{"compound": "MnO2", "space_group": "P-3", "method": "r2SCAN+U", "volume [Å^3/atom]": 10, "measured": "MnO2 (P42/mnm): volume 9.25 Å³/atom (diffraction)"}
{"compound": "CaAu2Ga2", "space_group": "I4/mmm", "method": "r2SCAN", "volume [Å^3/atom]": 20}
{"compound": "Na2MgFeF6", "space_group": "C2/m", "method": "r2SCAN", "volume [Å^3/atom]": 11}
{"compound": "CuRhSe2", "space_group": "R3m", "method": "r2SCAN", "volume [Å^3/atom]": 19}
{"compound": "ScRe3OsSi2", "space_group": "Amm2", "method": "r2SCAN", "volume [Å^3/atom]": 15}
{"compound": "NaGa3Te5", "space_group": "P1", "method": "HSEsol", "volume [Å^3/atom]": 32, "measured": "NaGa3Te5 (R32): volume 30.28 Å³/atom (diffraction)"}
{"compound": "Rb3TaSe5", "space_group": "P6_3/m", "method": "r2SCAN+rVV10", "volume [Å^3/atom]": 30}
{"compound": "ZnRu2O6", "space_group": "P42/mnm", "method": "r2SCAN", "volume [Å^3/atom]": 11}
{"compound": "TaNb2S6", "space_group": "P-31m", "method": "PBE", "volume [Å^3/atom]": 22}
{"compound": "Heusler CuAuZn2", "method": "PBE", "volume [Å^3/atom]": 15, "measured": "volume 14.26 Å³/atom (diffraction)"}
{"compound": "LuCo5", "space_group": "P6/mmm", "method": "r2SCAN", "volume [Å^3/atom]": 13}
{"compound": "K3CoO2(O2)", "space_group": "Pmma", "method": "HSE06", "volume [Å^3/atom]": 20}
{"compound": "Fe2VAl", "space_group": "Fm-3m", "method": "r2SCAN", "volume [Å^3/atom]": 11}
{"compound": "Cs2P4O11", "space_group": "C2", "method": "r2SCAN", "volume [Å^3/atom]": 17}
{"compound": "Rb2VBr6", "space_group": "I4/mmm", "method": "r2SCAN+U+rVV10", "volume [Å^3/atom]": 31}
{"compound": "NaV2Se4", "space_group": "P21/m", "method": "r2SCAN", "volume [Å^3/atom]": 23}
{"compound": "ZrTiAs", "space_group": "I4/mmm", "method": "r2SCAN", "volume [Å^3/atom]": 18}
{"compound": "Y3CdN", "space_group": "Pm-3m", "method": "r2SCAN", "volume [Å^3/atom]": 22}
{"compound": "RbNa3O2", "space_group": "P2_1/m", "method": "r2SCAN", "volume [Å^3/atom]": 16}
{"compound": "Tl2YAuTe3", "space_group": "P2_1/m", "method": "r2SCAN+rVV10", "volume [Å^3/atom]": 31}
{"compound": "PNH3Br3", "space_group": "P-1", "method": "r2SCAN+D4", "volume [Å^3/atom]": 20}
{"compound": "CsTaSe3", "space_group": "Cmc21", "method": "r2SCAN+rVV10", "volume [Å^3/atom]": 30}
{"compound": "SrLaTiMoO6", "space_group": "P-1", "method": "r2SCAN", "volume [Å^3/atom]": 13}
{"compound": "Cr2SbAsO6", "space_group": "P-3", "method": "r2SCAN", "volume [Å^3/atom]": 15}